First-principles data

PBE0 run on ordered Si0.5Ge0.25Sn0.25 (R3m, no. 160) finished: computed widest DOS gap near the Fermi level E_F = 1.033 eV, computed electronic gap between occupied and empty levels = 1.033 eV
PBE run on delta-Ni3Sb finished: volume per atom = 13.0 Å3/atom; vs measured: volume 13.02 Å³/atom (diffraction)
PBE run on body-centered cubic wolfram finished: volume per atom = 16.1 Å3/atom; vs measured: volume 15.85 Å³/atom (diffraction)
SevenNet-l3i5 (machine-learned potential) run on face-centered cubic palladium(110) slab, 8.2 Å film finished: γ_surf = 1.33 J/m2; vs measured: Pd (fcc, Fm-3m): mean surface energy 2.1 J/m²